According to rVV10, CoTaSe5 (#63) (+1.5% uniaxial deformation along [100]) has a V/N of 22 Å³ per atom.

According to r2SCAN, WCa3O6 (#14) (pressure: 4.5 GPa) has a V/N of 13 Å³ per atom. Measurements on WCa3O6 (P21/c) at ambient pressure find a volume of 12.91 Å³/atom (diffraction).

According to r2SCAN, AgPd2Mg (#123) has a unit cell dimension a of 4.179 angstrom, a lattice parameter c of 3.624 angstrom, a ρ of 9.054 g/cm³, a nearest-neighbor distance averaged over all atoms of 2.766 angstrom and a minimum nearest-neighbour distance for Pd of 2.766 angstrom.

According to r²SCAN+rVV10, V3TiSi2C6 (#156) (lattice fixed to that of TiMo3Si2C6) (remark: doubtful: the average over energy may be far from the value at the Fermi level itself, and can even change the other way) has a D(E) averaged from about 0.4 eV below to about 0.4 eV above EF of 0.419 states/eV per atom.

According to PBEsol, Co2Pd3Fe (Pmm2) has a computed bandgap energy of 0.0 eV.

According to TM, La2NP (P4/nmm) (at 2 GPa) has a V/N of 23 Å³ per atom.

At the HSE06 level, MoCs2OCl5 (#107) shows a formation energy from the elements of -1.7 eV per atom.

According to HSEsol, W2Ru7Co (P3m1) has a D(E) averaged from about 0.2 eV below to about 0.2 eV above EF of 0.596 states/eV per atom, a spin polarization P close to the Fermi level of -0.65 % and a largest on-site spin moment of 1.988 Bohr magnetons.

At the SCAN level, Hf3Pb2CaO9 (#65) (pressure: 4.5 GPa) shows a computed smallest valence-to-conduction band gap at the same k-point of 3.528 eV.

According to PET-OMat-S (machine-learned potential), Al2Cu6CoRu3 (#8) (+1.5% uniaxial deformation along [010]) has a V/N of 13 Å³ per atom.

At the LDA level, MnFe2PtNi4 (P4/mmm) shows a V/N of 11 Å³ per atom.

At the HSE06 level, a nanosheet of MoTi2S6 (lattice fixed to that of W2MoS6) (remark: doubtful: this k-mesh is coarse for a metal) shows an E_vac − EF of 5.9 eV.

According to r²SCANh, TiZr3S6Se2 (R-3m) has a computed bandgap energy of 0.6 eV.

At the r2SCAN level, GaCo2Ta (#123) shows a D(E) averaged from about 0.2 eV below to about 0.2 eV above EF of 0.385 states/eV per atom, a ⟨vF⟩ of 3.530 10⁵ m/s, a spin polarization P close to the Fermi level of 95.23 % and a largest on-site spin moment of 1.150 Bohr magnetons.

At the PET-OMat-S (machine-learned potential) level, NbTl2Br4I2 (#139) (remark: without LO-TO splitting) shows a maximum zone-center phonon frequency (no LO-TO splitting) of 230 cm^-1.

According to HSE06+D3, TeF6 (#229) (pressure: 6 GPa) has a computed smallest valence-to-conduction band gap at the same k-point of 7.399 eV.

According to BEEF-vdW, Ni9Pt (#187) (ferromagnetic) has a magnetic moment per atom of 0.6 Bohr magnetons per atom.

According to WC, Rb2Sc2As2S (I4/mmm) (remark: doubtful: it includes the strain energy of another functional's geometry) has a formation energy from the elements of -1.2 eV per atom.

At the HSE06 level, SnSr2Sb2 (#71) (lattice fixed to that of Sr2SnBi2) shows a D(E) averaged from about 0.2 eV below to about 0.2 eV above EF of 0.298 states/eV per atom.

According to GFN1-xTB (tight binding), InGa2Al3As6 (R3) has a Hill-averaged shear modulus GH of 24.10 GPa, a Young's modulus (Voigt–Reuss–Hill average) of 63.95 GPa, a second-order elastic constant C11 of 98.03 GPa, a second-order elastic constant C12 of 50.19 GPa, a second-order elastic constant C13 of 34.85 GPa and a second-order elastic constant C33 of 117.8 GPa.

At the SOGGA11 level, Sn3Ge3Se5Te (#99) shows a formation energy from the elements of -0.3 eV per atom.

At the HSE06 level, Ta2CrAg (P4/mmm) shows a D(E) averaged from about 0.2 eV below to about 0.2 eV above EF of 0.572 states/eV per atom and a ⟨vF⟩ of 4.383 10⁵ m/s.

According to rVV10, C10H12N2O8S2 (#2) (remark: doubtful) has an electron band mass of 5.07 m₀.

According to HISS, Mn2SnGe (I4mm) (+1% biaxial strain in the (001) plane) (remark: doubtful: the cells may be in different spin or electronic states, so their differences needn't come from the stated change) has a D(E) averaged from about 0.2 eV below to about 0.2 eV above EF of 0.130 states/eV per atom, an energy relative to the unstrained structure of -25.57 meV atom⁻¹ and an average in-plane stress (σxx + σyy)/2 (tensile > 0) of -0.471 GPa.

According to r2SCAN, CdZrN2 (I41/amd) has a direction-averaged hole mass mh (harmonic mean) of 0.578 m₀, a Hill-averaged shear modulus GH of 89.28 GPa, a Young's modulus (Voigt–Reuss–Hill average) of 230.3 GPa, a second-order elastic constant C11 of 331.1 GPa and a second-order elastic constant C12 of 169.4 GPa.

At the PBEsol level, TiFe4Ir (F-43m) (spins parallel) shows a magnetic moment per atom of 1.1 Bohr magnetons per atom.

According to PBEsol, ZnPbSeTe (#9) has a V/N of 28 Å³ per atom.

According to LDA, SnPbSeTe (#186) has an electron band mass of 0.29 m₀.

According to r2SCAN, Cu6AgPt (#123) has a formation energy from the elements of 0.0 eV per atom.

According to PBEsol+DMFT, Co5Au (Cmmm) (on the lattice of Pd5Au) has a largest lasting magnetic moment of any d shell in the paramagnetic regime of 1.888 Bohr magnetons and a max. d-shell μ_inst of 1.975 Bohr magnetons.

According to r²SCAN+SOC, NiPt2Fe (#123) has a magnetic moment per atom of 1.3 Bohr magnetons per atom.

At the B3PW91 level, MgCdS2 (P3m1) (+2% biaxial strain in the (10-10) plane, other dimensions held) shows a computed smallest valence-to-conduction band gap at the same k-point of 3.179 eV.